Simulation summary

evGW0@PBEsol predicts that BeLiAgGeS4 (I-4, #82) has a calculated band gap of 2.9 eV.

hybrid DFT (HSE06) gives Cd3Hg2Zn3S8 (P3m1, #156) (at 4.5 GPa) a calculated band gap of 1.7 eV.

RS-DDH gives Ga2SeS (P2/m, #10) a calculated band gap of 2.3 eV.

DFT (PBEsol) gives 27R-carborundum (R3m, #160) (-3% uniaxial strain along [1-100]) a calculated band gap of 1.5 eV. As measured, unstrained SiC (6H) has a band gap of 3.0 eV (indirect, approximate).

r2SCAN+SOC predicts that YLu3Zr2P6 (Amm2) (-0.75% biaxial strain in the (010) plane) has a calculated band gap of 0.0 eV.

SCAN gives MgLaCu2Ge2 (P-3m1, #164) (on the lattice of MgLaPd2Ge2) a calculated band gap of 0.0 eV.

DFT (r2SCAN) predicts that CaLaPtCu (P3m1, #156) has a calculated band gap of 0.0 eV.

hybrid DFT (HSE06) predicts that wurtzite beryllium selenide (+1.5% biaxial strain in the (11-20) plane) has a calculated band gap of 4.1 eV. Experimentally, unstrained BeSe (adamantine, F-43m) has a band gap of 4.3 eV (300 K).

DFT (r2SCAN) predicts that Ba4Hf3SnO12 (P4/mmm) has a calculated band gap of 3.5 eV.

DFT (r2SCAN) gives HfTa2Nb3C6 (P4/mmm) a calculated band gap of 0.0 eV.

DFT (PBEsol) predicts that AlZn2SbSO5 (P1, #1) has a calculated band gap of 1.0 eV.

DFT (r2SCAN) predicts that CaAuAgSi2 (F222, #22) has a calculated band gap of 0.0 eV.

DFT (r2SCAN) gives AlZr2Au3 (P4/mmm, #123) (on the lattice of MgZr2Au3) a calculated band gap of 0.0 eV.

DFT (r2SCAN) gives In2Al5P3Sb4 (R3m, #160) a calculated band gap of 0.2 eV.

hybrid DFT (HSE06) gives CaCo2As2 (P-3m1) a calculated band gap of 0.0 eV.

hybrid DFT (HSE06) gives ScZrRuRh (F-43m, #216) a calculated band gap of 0.0 eV.

GAM predicts that AgInTe2 (silver indium ditelluride) (I-42m, #121) has a calculated band gap of 0.8 eV. In experiments on AgInTe2 (I-42d), the band gap is 1.0 eV (approximate).

DFT (PBEsol) gives Mg3ZnSe4 (Amm2, #38) (+2% biaxial strain in the (010) plane, other dimensions held) a calculated band gap of 1.9 eV.

hybrid DFT (HSE06) predicts that Ba4Zn3CdSn4 (Imm2) has a calculated band gap of 0.0 eV.

LAK predicts that Hf2Pb (Cmcm) has a calculated band gap of 0.0 eV.

hybrid DFT (HSE06) predicts that Ga2AlBN4 (P-42m) (+2.25% shear strain between [100] and [001]) has a calculated band gap of 4.2 eV.

HISS+SOC predicts that K2SrSnTe4 (I-42m, #121) (+1.5% uniaxial strain along [100], other dimensions held) has a calculated band gap of 1.9 eV.

hybrid DFT (HSE06) gives HfSi2Ge3N8 (C2/m, #12) a calculated band gap of 2.4 eV.

hybrid DFT (HSE06) gives geikielite (magnesium titanium trioxide) (R-3, #148) a calculated band gap of 5.3 eV. When it is measured, the band gap is 3.7 eV (298 K).

WC gives CsAuHgTe2 (Cmme, #67) a calculated band gap of 0.8 eV.

hybrid DFT (HSE06) predicts that NaSr2SbO (P4/mmm, #123) has a calculated band gap of 1.0 eV.

PBEsol+U predicts that ScVO4 (scandium orthovanadate) (Cmcm, #63) has a calculated band gap of 3.2 eV. Experimentally, ScVO4 (I41/amd) has an optical gap of 3.49 eV (77 K, lowest band of the luminescence excitation spectrum).

HSE06+D3(BJ) predicts that 2H-tungsten(IV) selenide has a calculated band gap of 1.5 eV. Experiment gives it a band gap of 1.2 eV (n-type).

DFT (LDA) predicts that Mg2HgZn5Te8 (P3m1, #156) has a calculated band gap of 0.5 eV.

HSEsol gives Hf3SSe5 (R3, #146) a calculated band gap of 1.2 eV.

rVV10 predicts that VS2 (R3m) has a calculated band gap of 0.0 eV.

DFT (r2SCAN) gives Ag2BC2 (I4/mmm) a calculated band gap of 0.0 eV.